First-principles data

costibite (CoSbS), (1 0 0)-oriented surface, 7.2 Å film by PBEsol => work function φ 4.83 eV
GeSSe [P3m1], Se$_{S}$ (q = 0) center (site 1 of 2), 24-atom cell by PBE+D3 => calculated HOMO-LUMO gap 0.000 eV
In$_2$AlN$_3$(1 0 0) slab [Cmc2$_1$], 15.4 Å film by HSE06@PBE => calculated electronic band gap 1.73 eV
zabuyelite (Li$_2$CO$_3$) by HSE06@PBE => calculated widest DOS gap near the Fermi level E$_F$ 7.224 eV, calculated HOMO-LUMO gap 7.224 eV; vs expt.: optical gap 7.5 eV (roughly, between 7.1 and 7.6 eV by the onset's assumed shape, at 295 K, by reflection electron energy loss spectroscopy)
Ta$_3$CN$_2$(0 1 0) slab [Amm2], 18.5 Å film by PBE => calculated electronic band gap 0.00 eV
lautite (CuAsS), Ar$_{i}$ (q = 0) center, 24-atom cell, from the pure elements by rVV10 (remark: doubtful: it includes the strain energy of another functional's geometry) => formation enthalpy 3.72 eV
InAl$_2$N$_3$ [P3m1] by HSE06@PBE => calculated electronic band gap 2.19 eV
SiGe [P3m1], H$_{i}$ (q = 0) center, 32-atom cell, Ge-rich by PBE (remark: doubtful: it includes the strain energy of another functional's geometry) => formation enthalpy 1.63 eV
Sr$_4$Au$_4$AsPBi$_2$ [Imm2], V$_{Bi}$ (q = 0) center, 24-atom cell by PBE (remark: doubtful: the moment doesn't fit the electron count, so bands are partly filled on this k-mesh) => total spin moment per cell 0.769 Bohr magnetons, maximum site-projected spin moment 0.069 Bohr magnetons
GaAl$_3$O$_6$ [R3], H$_{i}$ (q = 0) center, 40-atom cell by PBEsol => maximum host-atom displacement 0.344 Å
HfZr$_2$Ni$_3$Al$_3$(0 1 0) slab [Amm2], 5.9 Å film by SevenNet-l3i5 (machine-learned potential) => specific surface energy 1.74 J/m2
Al6C3N2 [R-3m] by WC => calculated HOMO-LUMO gap 0.000 eV
Mn4Al11 [P-1] by PBE => lattice constant a 5.027 Å, unit-cell parameter b 5.045 Å, unit-cell edge length c 8.765 Å; vs expt.: a = 5.088, b = 8.844, c = 5.056 Å (single crystal, 295 K, single-crystal XRD, on the paper's own axes)
Sc$_2$HfZrCo$_4$In$_2$ [Amm2] by r2SCAN+rVV10 => density of states N(E) averaged over approximately E$_F$ ± 0.4 eV 0.943 states/eV per atom
Si(1 1 1) slab, 18.8 Å film, hydrogen-capped by r2SCAN => conduction band minimum below the vacuum level 3.83 eV
Sc$_2$AsP [P4/mmm] by r2SCAN => highest zone-center phonon frequency of the computed cell 283.2 cm-1, energy relative to the composition-weighted average of ScAs and ScP in their Fm$\bar{3}$m forms 10.91 meV/atom